Calculated properties

Within PBE, SrAl₂HfO₆ in No. 123 is found to have a theoretical bandgap of 2.2 eV.
SnSi₅C₆ in No. 156 was studied in GLLB-SC, where its harmonic mean of the directional hole effective masses equals 0.626 m₀.
Al₃PAs₂ in No. 44 (uniaxial strain ε = -1% along [010]) was studied in r²SCAN, where its harmonic mean of the directional hole effective masses equals 0.302 m₀.
WMoTe₄ in No. 187 was studied in optB88-vdW (remark: doubtful), where its harmonic mean of the directional hole effective masses equals 1.267 m₀.
LaPbAlHfO₆ in No. 216 was studied in LDA, where its conduction-band effective mass equals 0.67 m₀.
HfNbCSi in R3m was studied in r²SCAN, where its average volume per atom equals 15 Å3/atom.
Within PBEsol, dicalcium germanide in No. 194 (external pressure of 4 GPa) is found to have a cell parameter a of 4.964 Å, a c lattice constant of 6.645 Å, a theoretical density of 3.578 g/cm^3, a ⟨dNN⟩ of 3.015 Å, a shortest Ca–X distance (X in the first shell) of 2.866 Å and a longest Ca bond length in the first coordination shell of 3.322 Å.
SnPTe₃ in No. 14 was studied in PBE, where its average distance from the Te site to its first coordination shell equals 2.491 Å.
Ti₈Al₂C₃N₃ in No. 164 was studied in PBEsol (remark: doubtful: the average over energy may be far from the value at the Fermi level itself, and can even change the other way), where its N(E) within ~0.4 eV of EF equals 0.436 states/eV per atom.
MoSnO₄ in No. 65 (under +2.4% shear between [010] and [100]) was studied in PBE, where its ⟨dNN⟩ equals 2.041 Å, its shortest O–X distance (X in the first shell) equals 2.005 Å and its longest O bond length in the first coordination shell equals 2.092 Å.
Al₃P₂As in No. 156 (uniaxial strain ε = -0.5% along [0001]) was studied in HSE06@PBE, where its theoretical smallest direct gap equals 2.515 eV.
Within r²SCAN, TiTaO₄ in No. 115 (constrained to the YTaO₄ lattice) is found to have a N(E) within ~0.2 eV of EF of 0.326 states/eV per atom, a spin polarisation near the Fermi level of 83.02 % and a max. atomic spin moment ms of 0.609 μ_B.
Within vdW-DF, PdNiSn₂ in No. 31 is found to have a N(E) within ~0.2 eV of EF of 0.366 states/eV per atom.
Within PBE+D3(BJ), In5PAs2Sb2 in R3m is found to have a theoretical bandgap of 0.0 eV.
Within LDA, BiTaC₂ in No. 156 (constrained to the BiVC₂ lattice) is found to have a N(E) within ~0.2 eV of EF of 0.359 states/eV per atom.
SnSiO₄ in No. 216 was studied in r²SCAN (remark: without LO-TO splitting), where its highest phonon wavenumber at q = 0 (without LO–TO splitting) equals 1108 cm⁻¹.
Within PBE, cuprite (cuprous oxide) is found to have an E_f of -0.4 eV/atom. Measurements on it find a formation enthalpy of -169 kJ/mol (298 K).
Within PBEsol, Ga2CuIn in P4/mmm is found to have a theoretical density of 7.573 g/cm^3, a ⟨dNN⟩ of 2.871 Å, a cell parameter a of 4.060 Å, a c lattice constant of 4.227 Å and a mean distance d_avg of the 12 nearest atoms from the Ga site of 2.911 Å.
indium monotelluride in No. 160 was studied in PBE+D3(BJ) (remark: without LO-TO splitting), where its highest phonon wavenumber at q = 0 (without LO–TO splitting) equals 203 cm⁻¹.
Within PBE, clinoenstatite (magnesium metasilicate) (under +2.25% shear between [010] and [001]) is found to have a ⟨dNN⟩ of 1.709 Å, a shortest Mg–X distance (X in the first shell) of 2.000 Å and a longest Mg bond length in the first coordination shell of 2.557 Å.
WMoS₃Se in No. 156 was studied in optB88-vdW, where its conduction-band effective mass equals 0.63 m₀.
Within PET-OMat-S (machine-learned potential), CaScBiTe₂Se₂ in No. 10 is found to have a bulk modulus K of 35 GPa.
HfZrGe₂O₈ in No. 12 (uniaxial strain ∥ [010]: +1.5%, transverse dimensions constant) was studied in AM05, where its harmonic mean of the directional hole effective masses equals 1.750 m₀.
BiSbSeTe₂ in No. 8 (uniaxial strain ε = -2.4% along [100]) was studied in PET-MAD-S 1.6+D3(BJ) (machine-learned potential), where its E_strained − E_unstrained equals 1.449 meV per atom and its uniaxial stress (+ tensile, − compressive) equals -0.601 GPa.
Within r²SCAN, TaWMo₂Si₈ in No. 47 is found to have a cell parameter a of 3.215 Å, a b-axis length of 6.454 Å, a c lattice constant of 7.903 Å, a theoretical density of 7.912 g/cm^3, a ⟨dNN⟩ of 2.610 Å and a shortest Si–X distance (X in the first shell) of 2.573 Å.
Within PBE, GeSi₂N₄ in No. 6 ((100) biaxial strain, ε = +2.4%) is found to have a cell parameter a of 7.742 Å, a b-axis length of 3.057 Å, a c lattice constant of 8.001 Å, a theoretical density of 3.774 g/cm^3, a ⟨dNN⟩ of 1.774 Å and a shortest N–X distance (X in the first shell) of 1.740 Å.
Ga₄Br₇ in No. 166 was studied in LDA, where its theoretical bandgap equals 1.9 eV.
chalcopyrite InGaP₂ in No. 122 ((001) biaxial strain, ε = +3%) was studied in GFN1-xTB (tight binding), where its E_strained − E_unstrained equals 12.39 meV per atom and its average in-plane stress (tensile positive) equals 2.687 GPa.
Al₄PAs₃ in No. 25 was studied in PBE+D3(BJ), where its average volume per atom equals 22 Å3/atom.
Ti in Fm-3m was studied in CHGNet 0.3.0 (machine-learned potential), where its average volume per atom equals 17 Å3/atom. Measurements on Ti (P63/mmc) find a volume of 17.66 Å³/atom (diffraction).
Within revPBE, CoPt₃Cu₂ in No. 156 ((112̄0) biaxial strain, ε = -3%) is found to have a N(E) within ~0.2 eV of EF of 0.734 states/eV per atom, a spin polarisation near the Fermi level of -40.63 % and a max. atomic spin moment ms of 1.832 μ_B.
La2CrO6 in I-42m (-1.5% biaxial strain in the (001) plane) was studied in PBE, where its average volume per atom equals 16 Å3/atom. In the lab, unstrained La2CrO6 (C2/c) shows a volume of 14.26 Å³/atom (diffraction).